Computed values

## CoTe₅ (P2/m), under 1 GPa pressure
PET-OMat-S (machine-learned potential) results
remark: doubtful; without LO-TO splitting
highest-frequency Γ mode without LO–TO splitting: 223 cm⁻¹

## Nb2CoIr3 (R-3m)
r²SCAN results
remark: doubtful; without LO-TO splitting
highest-frequency Γ mode without LO–TO splitting: 339 cm⁻¹

## ZrWGeS₆ (P3m1)
r2SCAN+rVV10 results
remark: without LO-TO splitting
highest-frequency Γ mode without LO–TO splitting: 400 cm⁻¹

## Pd₂CuSn (I4/mmm), (010) biaxial strain, ε = -1.5%
HSE results
remark: without LO-TO splitting
highest-frequency Γ mode without LO–TO splitting: 190 cm⁻¹

## Y₃IrNi₂ (P4/mmm)
HSE03 results
remark: without LO-TO splitting
highest-frequency Γ mode without LO–TO splitting: 182 cm⁻¹

## YTeI (P4/nmm)
vdW-DF2 results
remark: without LO-TO splitting
highest-frequency Γ mode without LO–TO splitting: 159 cm⁻¹

## dicobalt nitride (Pnnm), [001]–[100] shear strain: +1.8%
PET-OMAD-S (machine-learned potential) results
remark: without LO-TO splitting
highest-frequency Γ mode without LO–TO splitting: 651 cm⁻¹

## CuY₂S₃ (P3̄m1)
SevenNet-l3i5 (machine-learned potential) results
remark: without LO-TO splitting
highest-frequency Γ mode without LO–TO splitting: 292 cm⁻¹

## cubic KTO, +1.2% uniaxial deformation along [001]
GGA-PBEsol results
remark: without LO-TO splitting
highest-frequency Γ mode without LO–TO splitting: 528 cm⁻¹
lab value: unstrained KTaO3 (Pm-3m): highest zone-centre phonon = 546 cm⁻¹ (single crystal, 300 K, hyper-Raman scattering)

## NbHfS₄ (P6̄m2)
HSE06+D3(BJ) results
remark: without LO-TO splitting
highest-frequency Γ mode without LO–TO splitting: 405 cm⁻¹

## ordered In₀.₂₅Ga₀.₅Al₀.₂₅As (P4̄2m)
GGA-PBEsol results
remark: without LO-TO splitting
highest-frequency Γ mode without LO–TO splitting: 348 cm⁻¹

## ordered Cd₀.₄Zn₀.₆Se (R3m)
r²SCAN results
remark: without LO-TO splitting
highest-frequency Γ mode without LO–TO splitting: 235 cm⁻¹

## InSb₂O₄Br (P4/mmm)
MACE-MPA-0 (machine-learned potential) results
remark: without LO-TO splitting
highest-frequency Γ mode without LO–TO splitting: 540 cm⁻¹

## LaLi₂InO₄ (P3̄m1)
HSE results
remark: without LO-TO splitting
highest-frequency Γ mode without LO–TO splitting: 899 cm⁻¹

## W₃Ru (Immm)
GGA-PBEsol results
remark: without LO-TO splitting
highest-frequency Γ mode without LO–TO splitting: 214 cm⁻¹

## ordered MnCd₀.₅Zn₀.₅O₂ (I4̄2m), constrained to the Mg₂CdZnO₄ lattice
GGA-PBEsol results
remark: without LO-TO splitting
highest-frequency Γ mode without LO–TO splitting: 514 cm⁻¹

## NbHf₃C₄ (Pmmm)
MACE-MPA-0 (machine-learned potential) results
remark: without LO-TO splitting
highest-frequency Γ mode without LO–TO splitting: 672 cm⁻¹

## MgHgZnS₃ (Cm)
r²SCAN results
remark: without LO-TO splitting
highest-frequency Γ mode without LO–TO splitting: 353 cm⁻¹

## L21 TiPd₂In
GAM results
remark: without LO-TO splitting
highest-frequency Γ mode without LO–TO splitting: 200 cm⁻¹

## dicobalt silicide (Fm3̄m), (001)-plane biaxial strain: +2%, cell clamped out of plane
GGA-PBEsol results
remark: without LO-TO splitting
highest-frequency Γ mode without LO–TO splitting: 407 cm⁻¹

## magnesium molybdate (P2₁/c)
HSE results
remark: without LO-TO splitting
highest-frequency Γ mode without LO–TO splitting: 1041 cm⁻¹

## CsKLi₂ZrTe₄ (P2)
PET-OMAD-S (machine-learned potential) results
remark: without LO-TO splitting
highest-frequency Γ mode without LO–TO splitting: 360 cm⁻¹

## ordered In₀.₅Ga₀.₅As₀.₇₅Sb₀.₂₅ (P3m1), (0001) biaxial strain, ε = +0.5%
GGA-PBEsol results
remark: without LO-TO splitting
highest-frequency Γ mode without LO–TO splitting: 244 cm⁻¹

## AgH₄MoNS₄ (I4̄)
rVV10 results
remark: without LO-TO splitting
highest-frequency Γ mode without LO–TO splitting: 3238 cm⁻¹